{"compound": "double perovskite cesium sodium bismuth chloride", "system": "neutral Cl vacancy, 30-atom supercell", "expt.": "undoped Cs2NaBiCl6 (Fm-3m): optical gap 3.1 eV (powder, diffuse reflectance)", "method": "r2SCANh", "theoretical widest gap near the Fermi level [eV]": 2.101, "theoretical gap between filled and empty levels [eV]": 1.667, "net spin moment of the cell [μB]": 1, "largest spin moment on one atom [μB]": 0.358}
{"compound": "LN-type zinc metastannate", "system": "substitutional C on the O site, substituted fraction x = 1/24", "expt.": "undoped ZnSnO3 (R3c): band gap 3.4 eV", "method": "HSE06", "theoretical widest gap near the Fermi level [eV]": 2.191, "theoretical gap between filled and empty levels [eV]": 2.191, "net spin moment of the cell [μB]": 2, "largest spin moment on one atom [μB]": 1.131}
{"compound": "K4RuN6O12", "space_group": "R-3", "system": "neutral N vacancy, 46-atom supercell", "method": "LC-ωPBE", "theoretical widest gap near the Fermi level [eV]": 8.864, "theoretical gap between filled and empty levels [eV]": 8.864, "net spin moment of the cell [μB]": 1, "largest spin moment on one atom [μB]": 0.341}
{"compound": "Cd4HgSeTe4", "space_group": "P1", "system": "substitutional Zn on the Cd site (site 4 of 4), substituted fraction x = 1/12", "method": "TASK", "theoretical widest gap near the Fermi level [eV]": 1.331, "theoretical gap between filled and empty levels [eV]": 1.331}
{"compound": "Al2SiS", "space_group": "I-42d", "system": "substitutional Se on the S site, x_Se = 10%", "method": "r2SCAN+rVV10", "theoretical widest gap near the Fermi level [eV]": 1.360, "theoretical gap between filled and empty levels [eV]": 1.360}
{"compound": "Y2MnNiO6", "space_group": "C2/m", "expt.": "Y2MnNiO6 (P21/c): ordered moment 3.12 μB (for Mn, 10 K, neutron powder diffraction); Y2MnNiO6 (monoclinic B-site ordered double perovskite, P21/c): band gap 1.68 eV (ceramic, UV-visible absorption)", "method": "HSE06", "theoretical widest gap near the Fermi level [eV]": 2.731, "theoretical gap between filled and empty levels [eV]": 2.731, "largest spin moment on one atom [μB]": 2.842}
{"compound": "8H-zinc sulphide", "space_group": "P63mc", "system": "substitutional Re on the Zn site (site 2 of 4), substituted fraction x = 1/24", "expt.": "undoped ZnS (8H, P63mc): band gap 3.83 eV", "method": "HSE06", "remark": "doubtful", "theoretical widest gap near the Fermi level [eV]": 1.143}
{"compound": "GaPO2S2", "space_group": "P1", "method": "r2SCAN0", "theoretical widest gap near the Fermi level [eV]": 5.411, "theoretical gap between filled and empty levels [eV]": 5.411}
{"compound": "Cd4S3Se", "space_group": "Pm", "system": "neutral native Cd interstitial, 32-atom supercell", "method": "HISS+SOC", "theoretical widest gap near the Fermi level [eV]": 1.338, "theoretical gap between filled and empty levels [eV]": 1.062}
{"compound": "CdZnGeO4", "space_group": "Cmcm", "system": "substitutional Cu on the Cd site, substituted fraction x = 1/4", "method": "PBEsol", "theoretical widest gap near the Fermi level [eV]": 0.597, "theoretical gap between filled and empty levels [eV]": 0.597}
{"compound": "La3ScO6", "space_group": "Amm2", "system": "substitutional N on the O site (next to 2 Sc), substituted fraction x = 1/18", "method": "r2SCAN", "remark": "doubtful", "theoretical widest gap near the Fermi level [eV]": 2.078}
{"compound": "Ga3Al2N2P3", "space_group": "I-4m2", "system": "neutral Ga antisite on the Al site, 50-atom supercell", "method": "r2SCAN+D4", "theoretical widest gap near the Fermi level [eV]": 0.357, "theoretical gap between filled and empty levels [eV]": 0.357}